Sc3ZrAs2 in P-4m2 / DFT (PBEsol) (remark: without LO-TO splitting) / top optical phonon: 300 cm⁻¹
RhAsSe in P213, at 10 GPa / r2SCAN meta-GGA (remark: without LO-TO splitting) / top optical phonon: 303 cm⁻¹
Cd$_3$Hg$_2$Zn$_3$S$_8$ in P3m1, trigonal, (0001) biaxial strain, ε = -3% / PET-MAD-S 1.6+D3(BJ) (machine-learned potential) (remark: without LO-TO splitting) / top optical phonon: 357 cm⁻¹
scheelite-type strontium tungsten oxide, +1.6% uniaxial deformation along [110] / r²SCAN+D3(BJ) (remark: without LO-TO splitting) / top optical phonon: 934 cm⁻¹ [experiment: unstrained SrWO4 (I41/a): highest zone-centre phonon = 921 cm⁻¹ (room-temperature Raman scattering)]
In3Al2As3Sb2 in R3m, +3% biaxial strain in the (10-10) plane, other dimensions held / r2SCAN meta-GGA (remark: without LO-TO splitting) / top optical phonon: 332 cm⁻¹
RaZrO$_3$ in Pm$\bar{3}$m, cubic / DFT (PBEsol) (remark: without LO-TO splitting) / top optical phonon: 458 cm⁻¹
SrAuSb in P6$_3$/mmc, hexagonal / optB88-vdW (remark: without LO-TO splitting) / top optical phonon: 144 cm⁻¹
zirconium dialuminide in P6/mmm, hexagonal, -4.5% uniaxial deformation along [1$\bar{1}$00] / vdW-DF3-opt2 (remark: without LO-TO splitting) / top optical phonon: 451 cm⁻¹
GeAsSe in Pnna, orthorhombic, +1.5% uniaxial deformation along [010] / r²SCAN+D3(BJ) (remark: without LO-TO splitting) / top optical phonon: 322 cm⁻¹
strontium orthogermanate in I4/mmm, tetragonal / DFT (PBEsol) (remark: without LO-TO splitting) / top optical phonon: 602 cm⁻¹
TiIrAl$_4$ in Cmmm, orthorhombic / HSE06 hybrid DFT (remark: without LO-TO splitting) / top optical phonon: 419 cm⁻¹
M-yttrium orthotantalate in C2/c, monoclinic / DFT (PBEsol) (remark: without LO-TO splitting) / top optical phonon: 805 cm⁻¹ [experiment: highest zone-centre phonon = 825 cm⁻¹ (powder, Raman at room temperature)]
MgAgSe$_2$O$_6$ in C2/m, monoclinic, +1.2% uniaxial deformation along [100] / SevenNet-l3i5 (machine-learned potential) (remark: without LO-TO splitting) / top optical phonon: 850 cm⁻¹
Hf5Hg in P4/mmm / DFT (PBEsol) (remark: without LO-TO splitting) / top optical phonon: 140 cm⁻¹
Fe$_3$Ge in Pm$\bar{3}$m, cubic, -2% uniaxial deformation along [111] / BEEF-vdW (remark: without LO-TO splitting) / top optical phonon: 286 cm⁻¹
LuCuSSe in P3m1, trigonal / DFT (PBEsol) (remark: without LO-TO splitting) / top optical phonon: 328 cm⁻¹
A15 vanadium-gallium, under biaxial strain of +3% in the (001) plane, other dimensions fixed / r2SCAN meta-GGA (remark: without LO-TO splitting) / top optical phonon: 242 cm⁻¹
Zr$_2$W$_2$C$_3$ in Imm2, orthorhombic / PET-OMat-S (machine-learned potential) (remark: without LO-TO splitting) / top optical phonon: 725 cm⁻¹
MgAg$_2$Te$_2$ in P$\bar{3}$m1, trigonal / DFT (PBEsol) (remark: without LO-TO splitting) / top optical phonon: 198 cm⁻¹
CrVO4-type GaPO4 in Cmcm / DFT (PBEsol) (remark: without LO-TO splitting) / top optical phonon: 1131 cm⁻¹
Rh$_2$Ir in Immm, orthorhombic / PET-OMAD-S (machine-learned potential) (remark: without LO-TO splitting) / top optical phonon: 207 cm⁻¹
Pb$_3$Sn$_2$Se$_5$ in Immm, orthorhombic / r2SCAN meta-GGA (remark: without LO-TO splitting) / top optical phonon: 148 cm⁻¹
MgGe$_2$O$_5$ in Cmcm, orthorhombic / rigid-ion Morse (force field) (remark: without LO-TO splitting) / top optical phonon: 926 cm⁻¹
HfSeTe in C2/m, monoclinic / rev-vdW-DF2 (remark: without LO-TO splitting) / top optical phonon: 201 cm⁻¹